Task: estimate the r2SCAN result for In2SnSe in #43.
Answer: volume 33.2 Å³/atom

Task: estimate the PBEsol result for Li4CoN2 in Immm (remark: doubtful: two programs disagree under PBEsol).
Answer: largest spin moment on one atom 1.071 μB

Q: What does PBEsol give for FrCrF6 in #166 (antiferromagnetic order between adjacent (10-10) planes)?
A: The largest spin moment on one atom is 0.974 μB and the energy relative to the ferromagnetic start is 9.90 meV per Cr atom.

Q: What does r2SCAN give for GeSc2S2Te2 in #44 (uniaxially strained by +1.5% along [010])?
A: The volume is 25.5 Å³/atom.

Q: What does PBEsol give for Sr2ZrTiO6 in #123 (lattice fixed to that of Ba2ZrTiO6)?
A: The onset of strong absorption (10 per μm) is 3.016 eV, the reflectance at 589 nm is 19.46 %, the refractive index at 589 nm is 2.579, the extinction coefficient at 589 nm is 0.010, the refractive index at 193 nm is 2.171 and the extinction coefficient at 193 nm is 1.395.

Q: What does r²SCAN+D3(BJ) give for C10Br8N2 in #14?
A: The volume is 20.8 Å³/atom.

Task: estimate the r2SCAN result for Ti2Co4CuRh in #123 (at p = 5 GPa) (remark: doubtful).
Answer: volume 11.9 Å³/atom

Task: estimate the HSE06 result for IrRu8 in #139.
Answer: theoretical band gap 0.00 eV

Q: What does r2SCAN give for CoAlNO in Pmc21 (remark: not the ground state)?
A: The magnetic moment is 0.75 μB/atom.

Q: What does r2SCAN give for K2TeCl4Br2 in #139?
A: The electron effective mass is 0.51 m_e.

Q: What does PBEsol give for Mn2AlB2 MAB phase (under biaxial strain of +1.2% in the (100) plane)?
A: The longest distance from Al to its first shell of neighbours is 2.286 Å and the strain normal to the (100) plane is -0.801 %.

Task: estimate the PBEsol+D3 result for CuAsN2 in I-42d.
Answer: elastic constant C44 77.02 GPa, Poisson's ratio (Hill average) 0.340, longitudinal speed of sound in a polycrystal 6.216 km/s, transverse speed of sound in a polycrystal 3.060 km/s and elastic Debye temperature 458.1 K

Task: estimate the MS-B86bl result for IrIn4 in #229.
Answer: formation energy -0.01 eV/atom

Task: estimate the HSE06 result for ZrCo2Al in #123 (ordered P4/mmm structure with 67% unlike-atom pairs).
Answer: magnetic moment 0.28 μB/atom
Experimentally, ZrCo2Al (Fm-3m) has a saturation moment per atom of 0.152 μB (at 4.2 or 5 K).

Q: What does BEEF-vdW give for PdCuBiSeS in Cmc21?
A: The density of states within about 0.2 eV of the Fermi level is 0.631 states/eV per atom.

Task: estimate the PBEsol result for Ta7Mo in #139 (under biaxial strain of +1.5% in the (001) plane).
Answer: density of states within about 0.2 eV of the Fermi level 1.177 states/eV per atom and mean in-plane stress, positive in tension 3.667 GPa

Task: estimate the PBEsol result for CaCoPdGe2 in #119 (remark: without LO-TO splitting).
Answer: highest zone-center phonon 262 cm-1

Q: What does r²SCAN+D3(BJ) give for C6H5ClN2 in #2 (at p = 6 GPa)?
A: The volume is 8.8 Å³/atom.
As measured, C6H5ClN2 (P-1) at ambient pressure has a volume of 12.61 Å³/atom (123 K, diffraction).

Q: What does PBEsol+SOC give for Mn2FePt9 in #164?
A: The density of states within about 0.4 eV of the Fermi level is 0.851 states/eV per atom, the largest spin moment on one atom is 3.716 μB and the largest orbital moment on one atom, in size is 0.052 μB.

Q: What does PBE+U give for Cs2CaMnF6 in #123?
A: The largest spin moment on one atom is 4.670 μB.

Q: What does r2SCAN give for CaNi5AlGa in #63?
A: The density of states within about 0.4 eV of the Fermi level is 0.629 states/eV per atom.

Q: What does DD-RSH-CAM give for ZrTi3O8 in #6 (uniaxially strained by -1.2% along [010])?
A: The theoretical smallest direct gap is 5.358 eV.

Q: What does v2-sregTM give for Rb2UBr6 in #225 (under biaxial strain of +3% in the (001) plane) (remark: doubtful)?
A: The theoretical band gap is 0.00 eV.

Q: What does SCAN+rVV10 give for LuTaN2 in #194?
A: The density of states within about 0.2 eV of the Fermi level is 0.014 states/eV per atom.

Q: What does PBEsol give for Cs2NbI6 in #225?
A: The lowest optical phonon at the zone centre (negative if imaginary) is 24.67 cm⁻¹.

Task: estimate the HSE06 result for BaCaSn2O6 in #123.
Answer: theoretical smallest direct gap 3.039 eV

Q: What does HSEsol give for CuScSe2 in #156?
A: The volume is 20.5 Å³/atom.

Task: estimate the PBEsol result for In2Ga5 in #166.
Answer: theoretical band gap 0.00 eV

Q: What does PBEsol give for Co5Pt2PdNi2 in P4/mmm?
A: The magnetic moment is 1.11 μB/atom.

Task: estimate the r2SCAN result for Pt5Li4 in #139.
Answer: density of states within about 0.2 eV of the Fermi level 0.529 states/eV per atom

Q: What does HSE06 give for Mg8SeTe7 in #42 (under biaxial strain of -1.5% in the (100) plane)?
A: The electron effective mass is 0.21 m_e.

Q: What does r2SCAN give for NbTa2SiC4 in #156?
A: The density of states within about 0.2 eV of the Fermi level is 0.283 states/eV per atom, the shear modulus (Hill average) is 87.95 GPa, the Young's modulus (Hill average) is 231.9 GPa, the elastic constant C11 is 353.1 GPa, the elastic constant C12 is 129.2 GPa and the elastic constant C13 is 150.4 GPa.